- Mg₃In₂O₅F₂ (I4/mmm): r2SCAN average volume per atom 13.1 Å^3/atom
- ZnCdSeTe (Pmm2), +1% uniaxial strain along [010]: PBEsol effective mass of electrons 0.06 m_0
- AgMgAuSn (F-43m), at 1.5 GPa: r2SCAN D(E) averaged from about 0.2 eV below to about 0.2 eV above E_F 0.275 states/eV per atom, average electron speed at the Fermi level 9.127 10⁵ m/s
- Ba3Sn2TiO9 (P4/mmm), +1.6% biaxial strain in the (100) plane, other dimensions held: PET-MAD-S 1.6+D3(BJ) (machine-learned potential) energy difference ΔE with respect to the unstrained lattice 8.253 meV atom⁻¹, mean in-plane normal stress in the tension-positive convention 5.809 GPa
- VS₂, two-dimensional (2D) nanosheet, under an in-plane biaxial strain of -2.4%: r2SCAN (remark: doubtful) E_vac − E_F 5.45 eV
- SnS (Pnma), -2.4% (010) biaxial strain: HSE06 theoretical band gap 1.09 eV [lab value: unstrained SnS (alpha-SnS, orthorhombic Pnma): band gap = 1.05 eV]
- MoO₃ (Cmcm), at a pressure of 2 GPa: rev-vdW-DF2 average volume per atom 12.1 Å^3/atom [lab value: MoO3 (Pnma) at ambient pressure: volume = 12.69 Å³/atom (diffraction)]
- epsilon-Cu₃Sn (Pmmn), uniaxially strained by -1% along [001]: BLYP D(E) averaged from about 0.2 eV below to about 0.2 eV above E_F 0.287 states/eV per atom, energy difference ΔE with respect to the unstrained lattice 0.290 meV atom⁻¹, uniaxial stress σ (positive in tension) -0.560 GPa